HfRh3 (Pm-3m): theory against experiment

Lattice constant a: calculated: vdW-DF2 4.046 Å; r²SCAN+D3 3.899 Å; PBEsol 3.893 Å; RPBE 3.972 Å; rev-vdW-DF2 3.919 Å; HSE06 3.904 Å; r²SCAN 3.913 Å; PBE+D3 3.908 Å; optB86b-vdW 3.915 Å; PBE0 3.904 Å; HSE06+D3 3.854 Å; LDA 3.864 Å; PBE 3.946 Å; vdW-DF3-opt2 3.915 Å | lab: 3.911 Å (Cu3Au type); 3.912 Å (Cu3Au type); 3.916 Å (Cu3Au type)
Melting point: calculated: PBEsol 2294 K; r²SCAN 2216 K | lab: 2278 K (quoted from Okamoto's review of the experimental Hf-Rh phase diagram)
Band gap: calculated: TM 0.00 eV; RPBE 0.00 eV; PBE 0.00 eV; r²SCAN+SOC 0.00 eV; LDA 0.00 eV; LAK 0.00 eV; PBEsol+DMFT 0.00 eV; r²SCAN 0.00 eV; PW91 0.00 eV; PBE+SOC 0.00 eV; r²SCAN+D3(BJ) 0.00 eV; rSCAN 0.00 eV; PBEsol 0.00 eV; r²SCAN+rVV10 0.00 eV | lab: 0 eV (Cu3Au type, a metal, no gap)
Volume: calculated: r²SCAN+D3(BJ) 14.82 Å³/atom; SevenNet-0 (machine-learned potential) 15.47 Å³/atom; MACE-MPA-0 (machine-learned potential) 15.47 Å³/atom; HSE06 14.87 Å³/atom; r²SCAN 15.01 Å³/atom; LDA 14.42 Å³/atom; OFR2 14.81 Å³/atom; HSE06+D3 14.31 Å³/atom; revTPSS 14.77 Å³/atom; LAK 15.71 Å³/atom; PBE 15.36 Å³/atom; HSEsol 14.51 Å³/atom; PBE0 14.88 Å³/atom; PBEsol 14.75 Å³/atom | lab: 14.96 Å³/atom (diffraction)
Debye temperature: calculated: r²SCAN0 444 K; PBE 391 K; PBEsol 410.4 K; RPBE 382 K; r²SCAN+D4 413 K; rVV10 386 K; OFR2 409 K; r²SCAN 408 K; PBE0 434 K; BEEF-vdW 386 K; LDA 420 K; vdW-DF3-opt2 403 K; HSE06 430 K; MS2 427 K | lab: 400 K (Cu3Au type, calorimetric, annealed 3 h at 1700 °C, low-temperature specific heat)